[DFT (PBEsol)] Ni4CoSi10 [Immm, no. 71], (100) in-plane biaxial strain of -1%: lattice constant a = 3.833 Å, lattice constant b = 5.287 Å, lattice constant c = 18.80 Å, density = 5.008 g/cm³, mean distance to the nearest neighbour = 2.293 Å, shortest distance from Ni to its first shell of neighbours = 2.292 Å
[DFT (PBE)] CuPt-ordered GaInSb2 [R3m, no. 160]: lattice constant a = 4.534 Å, lattice constant c = 22.24 Å, density = 5.385 g/cm³, mean distance to the nearest neighbour = 2.735 Å, shortest distance from Ga to its first shell of neighbours = 2.688 Å, longest distance from Ga to its first shell of neighbours = 2.748 Å
[DFT (PBE)] Zn3CdMg2O6 [P3m1, no. 156]: lattice constant a = 3.094 Å, lattice constant c = 15.27 Å, density = 5.946 g/cm³, mean distance to the nearest neighbour = 2.169 Å
[DFT (PBEsol)] Li2AsCl [P-6m2, no. 187]: lattice constant a = 3.799 Å, lattice constant c = 11.67 Å, density = 2.828 g/cm³, mean distance to the nearest neighbour = 2.524 Å, shortest distance from As to its first shell of neighbours = 2.282 Å, longest distance from As to its first shell of neighbours = 2.757 Å
[DFT (PBE)] CdNiPr4 [F-43m, no. 216]: lattice constant a = 14.05 Å [measured: a = 13.902 Å (Guinier powder X-ray diffraction)]
[DFT (PBEsol)] CoFeB [Ima2, no. 46], (001) in-plane biaxial strain of +3%: lattice constant a = 4.272 Å, lattice constant b = 5.125 Å, lattice constant c = 4.852 Å, density = 7.853 g/cm³, mean distance to the nearest neighbour = 2.114 Å, shortest distance from B to its first shell of neighbours = 2.104 Å
[DFT-LDA] SnTaCa2O6 [P4/mmm, no. 123], at p = 10 GPa: lattice constant a = 5.544 Å, lattice constant c = 3.911 Å, density = 6.572 g/cm³, mean distance to the nearest neighbour = 2.119 Å, shortest distance from Ta to its first shell of neighbours = 1.956 Å, longest distance from Ta to its first shell of neighbours = 1.957 Å
[DFT (PBEsol)] KLaMg2O4 [P4/mmm], -1.5% biaxial strain in the (001) plane: lattice constant a = 3.975 Å, lattice constant c = 7.168 Å, density = 4.261 g/cm³, mean distance to the nearest neighbour = 2.167 Å, shortest distance from Mg to its first shell of neighbours = 1.995 Å, longest distance from Mg to its first shell of neighbours = 1.995 Å
[rev-vdW-DF2] SnCl3 [P-31m, no. 162]: lattice constant a = 6.561 Å, lattice constant c = 5.847 Å, density = 3.430 g/cm³, mean distance to the nearest neighbour = 2.653 Å
[DFT (PBEsol)] Sn3Fe13 [Pm-3m, no. 221]: lattice constant a = 5.854 Å, density = 8.959 g/cm³, mean distance to the nearest neighbour = 2.466 Å, shortest distance from Sn to its first shell of neighbours = 2.585 Å, longest distance from Sn to its first shell of neighbours = 2.585 Å
[r2SCAN meta-GGA] rock-salt LiBr [Fm-3m], at 1 GPa: lattice constant a = 5.400 Å, density = 3.663 g/cm³, mean distance to the nearest neighbour = 2.700 Å, shortest distance from Li to its first shell of neighbours = 2.700 Å, longest distance from Li to its first shell of neighbours = 2.700 Å, change in volume = -3.081 % [measured: LiBr (Fm-3m) at ambient pressure: density = 3.46 g/cm³ (theoretical density); LiBr (NaCl structure, Fm-3m) at ambient pressure: a = 5.501 Å (299 K)]
[DFT (PBE)] Al2ScLaO6 [P-3m1, no. 164]: lattice constant a = 3.481 Å, lattice constant c = 11.54 Å, density = 4.577 g/cm³, mean distance to the nearest neighbour = 1.947 Å, shortest distance from La to its first shell of neighbours = 2.360 Å, longest distance from La to its first shell of neighbours = 2.360 Å
[DFT (PBE)] Cd2Ni5VC2 [P4/mbm, no. 127]: lattice constant a = 9.341 Å, lattice constant c = 2.705 Å
[DFT (PBEsol)] SiSn [R-3m, no. 166]: lattice constant a = 4.240 Å, lattice constant c = 20.70 Å, density = 4.538 g/cm³, mean distance to the nearest neighbour = 2.470 Å
[PBE+D3(BJ)] V2Hf3Se10 [P-3m1, no. 164]: lattice constant a = 3.595 Å, lattice constant c = 29.55 Å, density = 7.164 g/cm³, mean distance to the nearest neighbour = 2.599 Å, shortest distance from V to its first shell of neighbours = 2.531 Å, longest distance from V to its first shell of neighbours = 2.532 Å
[DFT (PBE)] TiWC [Pna21, no. 33], (001) in-plane biaxial strain of +0.75%: lattice constant a = 5.297 Å, lattice constant b = 6.081 Å, lattice constant c = 4.746 Å, density = 10.59 g/cm³, mean distance to the nearest neighbour = 2.116 Å, shortest distance from W to its first shell of neighbours = 2.112 Å